With rVV10, we obtain for GeBi2Te4 in R3m (remark: without LO-TO splitting) a highest optical phonon frequency at Γ of 159 cm^-1. Experiment gives GeBi2Te4 (R-3m) a highest zone-centre phonon of 152 cm⁻¹ (single crystal, 300 K, Raman scattering). With r2SCAN+rVV10, we obtain for a sheet of WMoSe2Te2 in Pmn21 (2 layers) (remark: doubtful) a WF of 4.54 eV. Calculations on the Ta<sub>Mo</sub><sup>×</sup> defect (site 2 of 2) in TaWMo<sub>2</sub>Se<sub>8</sub> in Pmm2, No. 25 (24-atom supercell) with PBE+D3(BJ) (remark: doubtful) yield an electronic DOS in a window of about ±0.4 eV centered on the Fermi energy of 0.402 states/eV per atom. Calculations on ZrGeO<sub>4</sub> in I-4m2, No. 119 with r2SCAN yield a calculated VBM–CBM gap of 3.36 eV. Calculations on the Sn<sub>Al</sub> defect in MgAu<sub>2</sub>Al in P6<sub>3</sub>/mmc, No. 194 (1 of 8 replaced) with PBE yield an electronic DOS in a window of about ±0.4 eV centered on the Fermi energy of 0.234 states/eV per atom. Calculations on the L12 Fe<sub>3</sub>Pd (111) surface (6.4 Å thick) with r2SCAN+rVV10 (remark: doubtful: it includes the strain energy of another functional's geometry) yield a surface energy of 2.28 J m⁻². Calculations on the Si<sub>i</sub><sup>×</sup> defect in SnSi<sub>3</sub>O<sub>8</sub> in C2, No. 5 (supercell size: 24 atoms, reference: pure elements) with PBE (remark: doubtful: it includes the strain energy of another functional's geometry) yield a formation enthalpy of 0.71 eV. With LDA, we obtain for the I<sub>Se</sub> defect (next to 3 Bi) in MnBi<sub>2</sub>Se<sub>2</sub>Te<sub>2</sub> in P1, No. 1 (1 of 8 replaced) (remark: doubtful) a M<sub>tot</sub> per cell of 0.021 Bohr magnetons and a maximum local spin moment of 4.532 Bohr magnetons. With rev-vdW-DF2, we obtain for WMoSe<sub>4</sub> in Pmmn, No. 59 an atomic volume of 20.6 Å^3/atom. Calculations on ScGaAlInO<sub>6</sub> in R3, No. 146 with LDA yield an effective mass of electrons of 0.35 m_e. Calculations on a (11-20) surface slab of InGaNAs (~8 Å thick, indexed on the ordered crystal's axes) with PBE+D3 yield an electron affinity of 4.53 eV. Calculations on the Cd<sub>2</sub>SeTe (100) surface in P4/nmm, No. 129 (4.2 Å thick) with r2SCAN yield a mean NN distance of 2.687 Å, a vertical distance between the film's topmost and bottommost nuclei of 2.813 Å and a shortest interatomic distance d<sub>min</sub> of 2.603 Å. With RPBE+D3, we obtain for the zinc blende AlSb (110) surface (10.9 Å thick) an electron affinity of 4.05 eV. In experiments on it, the electron affinity is 3.65 eV (single crystal, (110) face, photoelectric threshold minus gap). With PBEsol, we obtain for In<sub>2</sub>AsP in P3m1, No. 156 a cell length a of 4.219 Å, a unit cell dimension c of 6.934 Å, a density of 5.211 g/cm^3, a mean NN distance of 2.571 Å and an average distance d<sub>avg</sub> from P to the 4 nearest atoms of 2.565 Å. Calculations on Zn4Te3Se in P-43m with MACE-MPA-0 (machine-learned potential) yield a Hill shear modulus of 21.19 GPa, an E<sub>VRH</sub> of 55.34 GPa, a second-order elastic constant C<sub>11</sub> of 64.83 GPa, a second-order elastic constant C<sub>12</sub> of 38.95 GPa, a second-order elastic constant C<sub>44</sub> of 29.49 GPa and a Voigt-Reuss-Hill Poisson ratio ν<sub>VRH</sub> of 0.306. Calculations on the In<sub>6</sub>AsP<sub>2</sub>Sb<sub>3</sub> (10-10) surface in P31m, No. 157 (6.7 Å thick) with r2SCAN+D4 (remark: doubtful: it includes the strain energy of another functional's geometry) yield a surface energy of 0.53 J m⁻².